We ran PBE+D3(BJ) on C7PbSi4 (space group No. 174) (under 2 GPa) and found that its unit-cell parameter a is 5.322 Å, its lattice parameter c is 6.286 Å, its crystal density is 4.348 g/cm^3, its average nearest-neighbor distance is 1.692 Å, its minimum first-shell distance around Pb is 2.177 Å and its longest center-to-vertex distance in the Pb coordination polyhedron is 2.177 Å. When Sn2GeSi (space group Pmm2) is calculated with PBEsol, the unit-cell parameter a is 4.230 Å, the cell length b is 4.286 Å, the lattice parameter c is 6.086 Å, the crystal density is 5.090 g/cm^3, the average nearest-neighbor distance is 2.551 Å and the minimum first-shell distance around Sn is 2.598 Å. We ran PBEsol on CdRh2Sn (space group No. 225) (under 5 GPa) and found that its unit-cell parameter a is 6.309 Å, its crystal density is 11.56 g/cm^3, its average nearest-neighbor distance is 2.732 Å, its minimum first-shell distance around Rh is 2.732 Å, its longest center-to-vertex distance in the Rh coordination polyhedron is 2.732 Å and its ΔV/V is -2.586 %. We ran LDA on CuInSSe (space group No. 24) and found that its unit-cell parameter a is 5.559 Å, its cell length b is 5.575 Å, its lattice parameter c is 11.23 Å, its crystal density is 5.522 g/cm^3, its average nearest-neighbor distance is 2.342 Å and its minimum first-shell distance around Se is 2.391 Å. When CaO6PbTi2 (space group No. 123) (under 2 GPa) is calculated with PBEsol, the unit-cell parameter a is 3.866 Å, the lattice parameter c is 7.742 Å, the crystal density is 6.298 g/cm^3, the average nearest-neighbor distance is 2.081 Å, the minimum first-shell distance around Ti is 1.897 Å and the longest center-to-vertex distance in the Ti coordination polyhedron is 1.974 Å. When ClGePYb (space group No. 160) (+0.8% biaxial strain parallel to (0001)) is calculated with rev-vdW-DF2, the unit-cell parameter a is 3.842 Å, the lattice parameter c is 22.55 Å, the crystal density is 5.395 g/cm^3, the average nearest-neighbor distance is 2.618 Å, the minimum first-shell distance around Yb is 2.690 Å and the longest center-to-vertex distance in the Yb coordination polyhedron is 2.855 Å. When FeLi2NiO4 (space group No. 119) (+1.6% biaxial strain parallel to (110)) is calculated with PBEsol, the unit-cell parameter a is 4.022 Å, the lattice parameter c is 8.252 Å, the crystal density is 4.789 g/cm^3, the average nearest-neighbor distance is 1.923 Å, the minimum first-shell distance around Li is 2.017 Å and the longest center-to-vertex distance in the Li coordination polyhedron is 2.254 Å. When ordered In0.75Ga0.25Se0.75S0.25 (space group No. 156) is calculated with PBE+D3(BJ), the unit-cell parameter a is 3.929 Å, the lattice parameter c is 16.43 Å, the crystal density is 5.166 g/cm^3, the average nearest-neighbor distance is 2.586 Å, the minimum first-shell distance around In is 2.549 Å and the longest center-to-vertex distance in the In coordination polyhedron is 2.797 Å. When BiMn2O6Sc (space group No. 146) (-1.6% biaxial strain parallel to (0001)) is calculated with PBE, the unit-cell parameter a is 5.309 Å, the lattice parameter c is 14.45 Å, the crystal density is 6.493 g/cm^3, the average nearest-neighbor distance is 2.031 Å, the minimum first-shell distance around Bi is 2.352 Å and the longest center-to-vertex distance in the Bi coordination polyhedron is 2.419 Å. When BCo (space group No. 62) (+0.8% biaxial strain parallel to (001)) is calculated with LDA, the unit-cell parameter a is 5.078 Å, the cell length b is 3.056 Å, the lattice parameter c is 3.830 Å, the crystal density is 7.793 g/cm^3, the average nearest-neighbor distance is 1.943 Å and the minimum first-shell distance around B is 1.839 Å. Experiment gives BCo (Pnma) a = 5.25, b = 3.042, c = 3.956 Å (powder X-ray diffraction, on the paper's own axes). Experiment gives unstrained BCo (orthorhombic, Pnma) a density of 7.25 g/cm³. We ran PBEsol on ordered Cd0.5Hg0.5S0.5Se0.5 (space group No. 160) (uniaxial strain ε = -0.5% along [0001]) and found that its unit-cell parameter a is 4.244 Å, its lattice parameter c is 20.62 Å, its crystal density is 6.569 g/cm^3, its average nearest-neighbor distance is 2.559 Å, its minimum first-shell distance around Se is 2.616 Å and its longest center-to-vertex distance in the Se coordination polyhedron is 2.657 Å. When AlB2-type B2Ho (+1% biaxial strain parallel to (0001)) is calculated with PBE, the unit-cell parameter a is 3.296 Å, the lattice parameter c is 3.841 Å, the crystal density is 8.575 g/cm^3, the average nearest-neighbor distance is 2.170 Å, the minimum first-shell distance around B is 1.903 Å and the longest center-to-vertex distance in the B coordination polyhedron is 1.903 Å. Experimentally, unstrained B2Ho (AlB2 type, P6/mmm) has a = 3.281, c = 3.813 Å (polycrystal, X-ray diffraction). Experimentally, unstrained B2Ho (hexagonal, P6/mmm) has a density of 8.72 g/cm³ (theoretical density). We ran r2SCAN on MoNbSi6W (space group No. 44) (under 2 GPa) and found that its unit-cell parameter a is 3.210 Å, its cell length b is 7.914 Å, its lattice parameter c is 9.675 Å, its crystal density is 7.312 g/cm^3, its average nearest-neighbor distance is 2.605 Å and its minimum first-shell distance around Nb is 2.648 Å. When Au (space group Fm-3m) (at 6 GPa) is calculated with PBEsol, the unit-cell parameter a is 4.040 Å, the crystal density is 19.84 g/cm^3, the average nearest-neighbor distance is 2.857 Å, the minimum first-shell distance around Au is 2.857 Å, the longest center-to-vertex distance in the Au coordination polyhedron is 2.857 Å and the ΔV/V is -3.062 %. In experiments on Au (cubic, Fm-3m) at ambient pressure, a = 4.07 Å. In experiments on Au (native gold, Fm-3m) at ambient pressure, the density is 19.3 g/cm³. When ordered ZnS0.6Se0.4 (space group No. 160) (uniaxial strain ε = +1% along [1-100]) is calculated with PBE, the unit-cell parameter a is 3.957 Å, the lattice parameter c is 48.18 Å, the crystal density is 4.461 g/cm^3, the average nearest-neighbor distance is 2.390 Å, the minimum first-shell distance around Zn is 2.354 Å and the longest center-to-vertex distance in the Zn coordination polyhedron is 2.489 Å. We ran r²SCAN+D3(BJ) on GeTe4Zr (space group No. 36) and found that its unit-cell parameter a is 4.006 Å, its cell length b is 16.16 Å, its lattice parameter c is 11.06 Å, its crystal density is 6.257 g/cm^3, its average nearest-neighbor distance is 2.732 Å and its minimum first-shell distance around Ge is 2.682 Å. When GeTe4Zr (Cmc21) is measured, a = 3.979, b = 15.93, c = 10.996 Å (150 K, diffraction, on the paper's own axes). We ran PBE on ordered Hf0.5Zr0.5Si0.5Ge0.5O4 (space group No. 119) (+3.6% biaxial strain parallel to (001)) and found that its unit-cell parameter a is 6.956 Å, its lattice parameter c is 6.040 Å, its crystal density is 5.664 g/cm^3, its average nearest-neighbor distance is 1.796 Å, its minimum first-shell distance around O is 1.655 Å and its longest center-to-vertex distance in the O coordination polyhedron is 1.768 Å. When Bi2GeTe4 (space group No. 119) is calculated with PBE, the unit-cell parameter a is 6.242 Å, the lattice parameter c is 12.29 Å, the crystal density is 6.945 g/cm^3 and the average nearest-neighbor distance is 3.062 Å. Experiment gives Bi2GeTe4 (hexagonal, R-3m) a density of 7.54 g/cm³ (experimental density). We ran PBEsol on ordered In0.125Ga0.625Al0.25N (space group No. 119) (+0.5% biaxial strain parallel to (001)) and found that its unit-cell parameter a is 6.438 Å, its lattice parameter c is 9.010 Å, its crystal density is 5.598 g/cm^3, its average nearest-neighbor distance is 1.928 Å, its minimum first-shell distance around N is 1.884 Å and its longest center-to-vertex distance in the N coordination polyhedron is 2.091 Å. When NaV2O5 (space group Pmmn) (at 6 GPa) is calculated with PBEsol, the unit-cell parameter a is 3.634 Å, the cell length b is 11.28 Å, the lattice parameter c is 4.076 Å, the crystal density is 4.071 g/cm^3, the average nearest-neighbor distance is 1.812 Å and the minimum first-shell distance around V is 1.628 Å. In experiments on NaV2O5 (alpha' high-temperature orthorhombic, Pmmn), a = 11.316, b = 3.611, c = 4.797 Å (300 K, X-ray diffraction, on the paper's own axes). In experiments on NaV2O5 (α', Pmn21) at ambient pressure, the density is 3.42 g/cm³ (directly measured density). We ran PBE on MgO4SnZn2 (space group No. 111) (uniaxial strain ε = -1.6% along [001]) and found that its unit-cell parameter a is 4.889 Å, its lattice parameter c is 4.675 Å, its crystal density is 5.019 g/cm^3, its average nearest-neighbor distance is 2.056 Å, its minimum first-shell distance around Mg is 2.021 Å and its longest center-to-vertex distance in the Mg coordination polyhedron is 2.021 Å. We ran PBEsol on CoGe2 (space group No. 64) (+1% biaxial strain parallel to (001)) and found that its unit-cell parameter a is 10.88 Å, its cell length b is 5.643 Å, its lattice parameter c is 5.551 Å, its crystal density is 7.961 g/cm^3, its average nearest-neighbor distance is 2.450 Å and its minimum first-shell distance around Co is 2.450 Å. Experiment gives unstrained CoGe2 (face-centered orthorhombic) a density of 7.5 g/cm³. When alpha-MnTe (space group P63/mmc) (+0.5% uniaxial strain along [1-100]) is calculated with PBE, the unit-cell parameter a is 4.101 Å, the lattice parameter c is 6.394 Å, the crystal density is 6.529 g/cm^3, the average nearest-neighbor distance is 2.851 Å, the minimum first-shell distance around Te is 2.851 Å and the longest center-to-vertex distance in the Te coordination polyhedron is 2.859 Å. In experiments on unstrained MnTe (P63/mmc), a = 4.116, c = 6.661 Å (polycrystal, 4 K, neutron powder diffraction). In experiments on unstrained MnTe (hexagonal, P63/mmc), the density is 6 g/cm³ (298 K). We ran PBE+D3(BJ) on AgBiPCl (space group Pmn21) (-1.5% uniaxial strain along [100]) and found that its unit-cell parameter a is 4.007 Å, its cell length b is 10.71 Å, its lattice parameter c is 4.298 Å, its crystal density is 6.902 g/cm^3, its average nearest-neighbor distance is 2.552 Å and its minimum first-shell distance around Bi is 2.704 Å.